Computed values

Measurements on InTe (Fm-3m) find a volume of 29.22 Å³/atom (diffraction). According to CHGNet 0.3.0+D3(BJ) (machine-learned potential), indium monotelluride (P-6m2, No. 187) (remark: doubtful: it relaxed to a cell whose proportions differ from the given one's by over 8%) has a cell volume per atom of 35 Å^3/atom.
Experiment gives unstrained Zr3GeO8 (I-42m) a volume of 10.91 Å³/atom (diffraction). At the PET-OMat-S+D3(BJ) (machine-learned potential) level, Zr3GeO8 (I-42m, No. 121) (+1.6% biaxial strain in the (001) plane) shows a cell volume per atom of 11 Å^3/atom.
At the DFT (PBE) level, In3AsSb2 (I-4m2) (+2.25% biaxial strain in the (001) plane) shows an E_strain of 5.861 meV atom⁻¹ and a half-trace of the in-plane stress tensor (compression negative) of 1.205 GPa.
According to DFT (PBE), the titanium molybdenum nitride TiMoN2 (P4/mmm, No. 123) (on the lattice of TiNbN2) (remark: doubtful) has an average Fermi velocity of 4.816 10⁵ m/s.
At the PET-OMAD-S (machine-learned potential) level, the magnesium cadmium zinc sulfide Mg2Cd4ZnS7 (R-3m, No. 166) (-1% biaxial strain in the (0001) plane) shows a cell volume per atom of 18 Å^3/atom.
According to HSE06@PBE, strontiofluorite (strontium fluoride) (+2.4% biaxial strain in the (110) plane) has a calculated minimum direct band gap of 8.982 eV.
As measured, GeO2 (P42/mnm) has a volume of 9.20 Å³/atom (diffraction). At the CHGNet 0.3.0 (machine-learned potential) level, rutile germanium oxide shows a cell volume per atom of 10 Å^3/atom.
At the DFT (PBEsol) level, ordered HgTe0.25Se0.75 (P-43m, No. 215) shows an a-axis lattice constant of 6.241 Å, a ρ_calc of 7.973 g/cm^3, a mean distance to the closest neighbouring atom of 2.690 Å, a shortest Se–neighbor distance in the first coordination shell of 2.676 Å and a longest center-to-vertex distance in the Se coordination polyhedron of 2.676 Å.
At the DFT (r2SCAN) level, the barium tin zirconium oxide Ba2SnZrO6 (P4/mmm, No. 123) shows a harmonic average of the effective mass of holes over crystal directions of 1.396 mₑ, a G_Hill of 100.9 GPa, a VRH-averaged elastic modulus E of 250.4 GPa, a C11 of 303.0 GPa and a C12 of 87.18 GPa.
At the DFT (r2SCAN) level, the lanthanum scandium aluminum oxide La2ScAlO6 (P4/mmm, No. 123) shows a harmonic average of the effective mass of holes over crystal directions of 0.758 mₑ.
At the DFT (PBE) level, Si3GeSn2 (I-4m2, No. 119) (remark: without LO-TO splitting) shows a highest optical phonon frequency at Γ of 357 cm-1.
At the DFT (PBEsol) level, the gold carbide AuC6 (P6/mmm, No. 191) (at 3 GPa) shows a DOS within ~0.2 eV of E_F of 0.139 states/eV per atom.
According to DFT (PBE), SiGe11 (P3m1) (-0.75% uniaxial strain along [11-20]) has an average transverse strain of 0.125 %.
At the WC level, NiSc (Pm-3m) (+1.5% biaxial strain in the (001) plane) (remark: doubtful: the k-mesh, or the interpolation on it, may be too coarse) shows a DOS within ~0.2 eV of E_F of 0.673 states/eV per atom.
According to DFT (PBE), Zr3Ge3N8 (R3, No. 146) has a m_e* of 2.17 mₑ.
Experiment gives unstrained GaN (2H, P63mc) a band gap of 3.4 eV. At the HSE06@PBE level, wurtzite GaN (P63mc) (+2% biaxial strain in the (0001) plane) shows a calculated minimum direct band gap of 2.920 eV.